First-principles data

We ran GGA-PBEsol on 1T-PtTe2 (-1% equibiaxial strain in (10-10)) and found that its density of states N(E) averaged over approximately EF ± 0.2 eV is 0.392 states/eV per atom, its Fermi-surface average of vF is 5.667 10⁵ m/s, its strain energy per atom is 1.755 meV per atom and its average in-plane stress (σxx + σyy)/2 (tensile > 0) is -1.175 GPa.

When L12 TaIr3 in Pm-3m is calculated with DFT-LDA, the density of states N(E) averaged over approximately EF ± 0.2 eV is 0.357 states/eV per atom and the Fermi-surface average of vF is 6.247 10⁵ m/s.

When D022 VAl3 in I4/mmm is calculated with r²SCAN, the density of states N(E) averaged over approximately EF ± 0.2 eV is 0.156 states/eV per atom and the Fermi-surface average of vF is 2.241 10⁵ m/s.

Experiment gives unstrained NiFe (alloy, Fm-3m) an ordered moment of 2.6 μB (for Fe, neutron diffuse scattering). When L10 NiFe in P4/mmm (+1% biaxial strain in the (001) plane) is calculated with r²SCAN, the density of states N(E) averaged over approximately EF ± 0.2 eV is 0.644 states/eV per atom, the Fermi-surface average of vF is 4.715 10⁵ m/s, the spin polarization around the Fermi energy is -55.13 %, the highest spin moment of any atom is 2.934 μB, the strain energy per atom is 1.035 meV per atom and the average in-plane stress (σxx + σyy)/2 (tensile > 0) is 2.113 GPa.

We ran GGA-PBEsol on AgSbSe2 in P4/mmm (-0.75% uniaxial strain along [110]) and found that its density of states N(E) averaged over approximately EF ± 0.2 eV is 0.280 states/eV per atom, its Fermi-surface average of vF is 4.382 10⁵ m/s, its strain energy per atom is 0.572 meV per atom and its uniaxial stress (tension positive) is -0.927 GPa.

When Co2PtSi6 in Immm is calculated with WC, the density of states N(E) averaged over approximately EF ± 0.2 eV is 0.300 states/eV per atom.

When Se in Pm-3m (initialized in the R-3m phase) is calculated with r2SCAN+D4, the density of states N(E) averaged over approximately EF ± 0.2 eV is 0.461 states/eV per atom, the Fermi-surface average of vF is 16.76 10⁵ m/s and the relative total energy (Pm-3m phase taken as zero) is 0.00 meV per atom.

We ran GGA-PBEsol on Ni2Ir2SiGe3 in Pm (+3% equibiaxial strain in (001)) and found that its density of states N(E) averaged over approximately EF ± 0.2 eV is 0.315 states/eV per atom, its strain energy per atom is 20.47 meV per atom and its average in-plane stress (σxx + σyy)/2 (tensile > 0) is 7.588 GPa.

When Co2MoB4 in Immm ((010) in-plane biaxial strain of +3%, no out-of-plane cell relaxation) is calculated with GGA-PBEsol, the density of states N(E) averaged over approximately EF ± 0.2 eV is 0.291 states/eV per atom and the average in-plane stress (σxx + σyy)/2 (tensile > 0) is 20.65 GPa.

When Hg2O in Pn-3m is calculated with DFT-LDA (remark: doubtful), the density of states N(E) averaged over approximately EF ± 0.2 eV is 0.222 states/eV per atom.

We ran GGA-PBEsol on In2Ga2SbBi3 in Pm (-2.4% equibiaxial strain in (001)) (remark: doubtful) and found that its density of states N(E) averaged over approximately EF ± 0.2 eV is 0.338 states/eV per atom.

When Ni2WTi in P4/mmm is calculated with revPBE, the density of states N(E) averaged over approximately EF ± 0.2 eV is 0.968 states/eV per atom and the Fermi-surface average of vF is 2.888 10⁵ m/s.

When In2AsAl2N5 in R3m is calculated with GGA-PBEsol, the density of states N(E) averaged over approximately EF ± 0.2 eV is 0.086 states/eV per atom.

We ran optB86b-vdW on Ti3TaSi4 in Pmmm (+4.5% equibiaxial strain in (001)) and found that its density of states N(E) averaged over approximately EF ± 0.2 eV is 0.607 states/eV per atom, its strain energy per atom is 24.13 meV per atom and its average in-plane stress (σxx + σyy)/2 (tensile > 0) is 5.920 GPa.

We ran r²SCAN on ZrTi3N4 in Pm-3m and found that its density of states N(E) averaged over approximately EF ± 0.2 eV is 0.425 states/eV per atom.

We ran GGA-PBEsol on ScHfMg2Ca2Ge4 in Amm2 (-1.6% equibiaxial strain in (001)) and found that its density of states N(E) averaged over approximately EF ± 0.2 eV is 0.368 states/eV per atom, its strain energy per atom is 5.541 meV per atom and its average in-plane stress (σxx + σyy)/2 (tensile > 0) is -2.655 GPa.

We ran r²SCAN on Nb2ZrHf2N5 in I4mm and found that its density of states N(E) averaged over approximately EF ± 0.2 eV is 0.345 states/eV per atom.

We ran GFN1-xTB (tight binding) on Si5C3Ge2 in Imm2 (P = 1.5 GPa) (remark: doubtful: it relaxed to a cell whose proportions differ from the given one's by over 8%) and found that its density of states N(E) averaged over approximately EF ± 0.2 eV is 0.249 states/eV per atom.

We ran GGA-PBE on MoAlGeN in P-6m2 (P = 1.5 GPa) and found that its density of states N(E) averaged over approximately EF ± 0.2 eV is 0.503 states/eV per atom.

We ran vdW-DF-cx on InTi in Pm-3m (remark: doubtful) and found that its density of states N(E) averaged over approximately EF ± 0.2 eV is 1.492 states/eV per atom and its highest spin moment of any atom is 0.000 μB.

We ran r²SCAN on CoZnMn2Ge2 in P-6m2 and found that its density of states N(E) averaged over approximately EF ± 0.2 eV is 0.524 states/eV per atom, its spin polarization around the Fermi energy is -18.87 % and its highest spin moment of any atom is 3.348 μB.

We ran rVV10 on LiPt3 in Pm-3m and found that its density of states N(E) averaged over approximately EF ± 0.2 eV is 0.614 states/eV per atom.

We ran revPBE on BiTaNa2O6 in P4/mmm (+2% strain applied along the [100] axis) (remark: doubtful) and found that its density of states N(E) averaged over approximately EF ± 0.2 eV is 0.146 states/eV per atom.

When LaVSe2Te2 in P-6m2 is calculated with rVV10, the density of states N(E) averaged over approximately EF ± 0.2 eV is 0.545 states/eV per atom, the spin polarization around the Fermi energy is 73.67 % and the highest spin moment of any atom is 1.827 μB.

When Pd2PtNiSi4 in Pm is calculated with r²SCAN, the density of states N(E) averaged over approximately EF ± 0.2 eV is 0.262 states/eV per atom.

We ran r²SCAN on PrAu2Cd in Fm-3m (+2.25% biaxial strain in the (001) plane) (remark: not the ground state) and found that its density of states N(E) averaged over approximately EF ± 0.2 eV is 1.249 states/eV per atom, its Fermi-surface average of vF is 3.050 10⁵ m/s, its spin polarization around the Fermi energy is 54.48 % and its highest spin moment of any atom is 2.018 μB.

When In2PSb in R3m (P = 2 GPa) is calculated with optB86b-vdW (remark: doubtful), the density of states N(E) averaged over approximately EF ± 0.2 eV is 0.042 states/eV per atom.

When MoTiS4 in P-6m2 is calculated with optB88-vdW (remark: doubtful), the density of states N(E) averaged over approximately EF ± 0.2 eV is 0.178 states/eV per atom.

When Al2Te3 in P-3m1 is calculated with LAK, the density of states N(E) averaged over approximately EF ± 0.2 eV is 0.273 states/eV per atom.

We ran rev-vdW-DF2 on ScGe2GaTe5 in P3m1 and found that its density of states N(E) averaged over approximately EF ± 0.2 eV is 0.385 states/eV per atom.

We ran AM05 on MoTiZr2N4 in I-4m2 and found that its density of states N(E) averaged over approximately EF ± 0.2 eV is 0.566 states/eV per atom.

When a sheet of MoHfSe2Te2 is calculated with GGA-PBE, the density of states N(E) averaged over approximately EF ± 0.2 eV is 0.676 states/eV per atom and the spin polarization around the Fermi energy is -2.34 %.